Compound & Space group & Case & Theory & Remark & Result & expt. \\
\hline
P$_{3}$Se$_{4}$ & R$\bar{3}$m & - & LDA & - & N(E) within ~0.2 eV of E$_{F}$ 0.427 states/eV per atom & - \\
GaAl$_{2}$B$_{2}$Sb$_{5}$ & R3m & - & HSE06 & - & calculated VBM–CBM gap 0.2 eV & - \\
Zn$_{2}$Pb$_{2}$SSe$_{3}$ & P3m1 & - & r²SCAN & - & harmonic average of the effective mass of holes over crystal directions 0.737 m_0 & - \\
CrAg$_{2}$ & I4/mmm & - & WC & - & total magnetic moment per atom 0.0 μ_B/atom & - \\
CdTe (cadmium telluride) & P$\bar{3}$m1 & - & LDA & - & volume 30 A^3/atom & CdTe (F-43m): volume 34.01 Å³/atom (diffraction) \\
Sc$_{2}$Cu$_{2}$Al$_{2}$InSn & Cmmm & +2.25% biaxial strain in the (100) plane & r²SCAN & - & N(E) within ~0.2 eV of E$_{F}$ 0.416 states/eV per atom; mean in-plane stress (negative in compression) 3.268 GPa & - \\
Sn$_{4}$Se$_{3}$SC$_{4}$N$_{4}$F$_{4}$ & Pm & +0.75% biaxial strain in the (001) plane & GW (G0W0@PBEsol) & - & calculated VBM–CBM gap 3.8 eV & - \\
ScB$_{3}$N$_{4}$ & Amm2 & Ima2 order & HSE06 & - & threshold energy for strong absorption (10 per micrometer) 4.032 eV; R at 589 nm 18.74 %; index of refraction at 589 nm 2.445; imaginary part of the refractive index at 589 nm 0.408; index of refraction at 193 nm 2.475 & - \\
TaMo2N3 & R32 & - & SCAN & - & calculated VBM–CBM gap 0.0 eV & - \\
SeO$_{2}$ (selenium dioxide) & Pmc2$_{1}$ & +2% biaxial strain in the (010) plane & r2SCAN+D3(BJ) & - & effective mass of electrons 0.97 m_0 & - \\
Zr4Fe7Ge6 & Im-3m & +1.5% biaxial strain in the (001) plane & r²SCAN & - & mass per unit volume 7.493 g/cc; mean NN distance 2.590 angstrom; shortest Fe nearest-neighbour distance 2.502 angstrom; longest Fe bond length in the first coordination shell 2.553 angstrom; out-of-plane strain ε$_{⊥}$ for the (001) orientation -1.746 % & - \\
K4NiO4 & C2/m & spins ferromagnetic & optB88-vdW & - & N(E) within ~0.4 eV of E$_{F}$ 0.650 states/eV per atom; spin polarization around the Fermi energy -80.87 %; highest spin moment of any atom 0.852 μB & - \\
C$_{5}$H$_{8}$NO$_{3}$PTe & P2$_{1}$/c & - & r2SCAN+D3(BJ) & - & E$_{f}$ -0.5 eV atom⁻¹ & - \\
Zr$_{5}$Se$_{3}$S & Cm & - & MACE-MPA-0 (machine-learned potential) & - & E$_{f}$ -1.2 eV atom⁻¹ & - \\
Ca$_{2}$RuPdZn & Imm2 & - & PET-OMat-S (machine-learned potential) & - & arithmetic mean of the Voigt and Reuss shear moduli 25.24 GPa; Young's modulus E in the Hill approximation 67.21 GPa; VRH Poisson's ratio 0.331; polycrystalline longitudinal sound velocity 4.251 km s⁻¹; transverse sound velocity v$_{t}$ of the polycrystalline aggregate 2.135 km s⁻¹; θ$_{D}$^el 257.7 K & - \\
Ge2H7N3O2 & P-1 & - & HSE06+D3(BJ) & doubtful & harmonic average of the effective mass of holes over crystal directions 2.568 m_0 & - \\
Co2Si & Fm-3m & - & TPSS & - & N(E) within ~0.2 eV of E$_{F}$ 1.408 states/eV per atom; ⟨v$_{F}$⟩ 3.087 10⁵ m/s; spin polarization around the Fermi energy -29.73 %; highest spin moment of any atom 0.188 μB & - \\
Cu$_{2}$C$_{2}$N$_{2}$TeSe & P3m1 & - & r²SCAN & - & volume 22 A^3/atom & - \\
Cu2CdSiSe3Te & Cm & at 0.5 GPa & PBEsol & - & θ$_{D}$^el 242.2 K & - \\
Ti$_{2}$Si$_{2}$O$_{7}$ & C2/m & on the lattice of Sc2Si2O7 & vdW-DF-cx & - & N(E) within ~0.4 eV of E$_{F}$ 0.495 states/eV per atom; spin polarization around the Fermi energy 95.72 %; highest spin moment of any atom 0.933 μB & - \\
Ti2FeN & R-3m & - & MACE-MPA-0 (machine-learned potential) & doubtful: it relaxed to a cell whose proportions differ from the given one's by over 8% & lowest zone-center optical phonon frequency (negative if imaginary) 121.3 1/cm & - \\
Pb$_{2}$ZnSSe$_{2}$ & Cmc2$_{1}$ & - & PET-MAD-S 1.6 (machine-learned potential) & - & volume 28 A^3/atom & - \\
MnCoHfSi$_{2}$ & I$\bar{4}$m2 & - & PBEsol+DMFT & - & max. long-lived d moment (PM state) 0.571 μB; largest unscreened (instantaneous) d-shell local moment 1.915 μB; quasiparticle mass enhancement 1.426 & - \\
Y3NbO7 & Cmcm & +1.6% biaxial strain in the (001) plane & HSE06 & - & calculated VBM–CBM gap 4.5 eV & - \\